Simulation summary

With r2SCAN+rVV10, we obtain for cubic PaTe (space group Pm$\bar{3}$m, cubic) a volume of 26.6 Å³/atom.

Calculations on Ru2ZnAl (space group Fm-3m) with r2SCAN yield a volume of 13.4 Å³/atom.

With r2SCAN, we obtain for orthorhombic perovskite strontium hafnate (space group Pnma, orthorhombic) a volume of 13.7 Å³/atom.

With r2SCAN, we obtain for orthorhombic YB$_{3}$ (space group Amm2, orthorhombic) a volume of 11.0 Å³/atom.

With r2SCAN, we obtain for orthorhombic Mo$_{4}$V$_{4}$Ti$_{3}$ScB$_{8}$C$_{4}$ (space group Cmmm, orthorhombic) a volume of 10.1 Å³/atom.

With r2SCAN, we obtain for Ta2N3F (space group Amm2) a volume of 13.3 Å³/atom.

With r2SCAN, we obtain for hexagonal Ta$_{2}$SiC (space group P6$_{3}$/mmc, hexagonal) a volume of 13.7 Å³/atom.

Calculations on DyNi₂Si (space group Pnma) with r2SCAN yield a volume of 14.9 Å³/atom.

Calculations on trigonal Cu$_{2}$SrSiS$_{4}$ (space group P3$_{1}$21, trigonal) with r2SCAN yield a volume of 19.9 Å³/atom.

Calculations on WC-type zirconium monotelluride with r2SCAN yield a volume of 24.3 Å³/atom. Experiment gives ZrTe (P-6m2) a volume of 23.63 Å³/atom (diffraction).

Calculations on HfTa5Ni6Al6 (space group Cm) with r2SCAN yield a volume of 14.0 Å³/atom.

With r2SCAN, we obtain for triclinic Sn$_{3}$Zn$_{4}$CdHg$_{3}$PbO$_{16}$ (space group P1, triclinic) a volume of 13.2 Å³/atom.